Computed values

WC predicts that ZnPbS2 [No. 123] has a density of states within about 0.2 eV of the Fermi level of 0.195 states/eV per atom and a mean Fermi velocity of 7.166 10⁵ m/s.
CHGNet 0.3.0 (machine-learned potential) predicts that Sc3In2Ga3 [No. 187] (+2% uniaxial strain parallel to [0001]) has a volume of 21.2 Å³ per atom.
r²SCAN predicts that TiVW2N2 [No. 20] has a volume of 11.5 Å³ per atom.
SevenNet-l3i5 (machine-learned potential) gives TaNbS5 [No. 107] (remark: doubtful: it relaxed to a cell whose proportions differ from the given one's by over 8%) a lowest optical phonon at the zone centre (negative if imaginary) of -86.90 cm⁻¹.
r²SCAN predicts that BaSc2TiO6 [No. 155] has a formation energy of -3.35 eV per atom.
GGA-PBEsol predicts that an atomically thin sheet of BiSb3Te6 (under an in-plane biaxial strain of +2%) has an electron affinity of 4.65 eV.
Experimentally, unstrained SrCaC2O6 (Pmc21) has a volume of 12.24 Å³/atom (diffraction). GGA-PBE predicts that SrCaC2O6 [No. 26] (ε_biax = +1.5% in the (001) plane) has a volume of 13.0 Å³ per atom.
GGA-PBEsol gives OsFeNi6 [No. 12] a density of states within about 0.2 eV of the Fermi level of 1.159 states/eV per atom, a spin polarisation near the Fermi level of -16.99 % and a largest spin moment on one atom of 2.906 μB.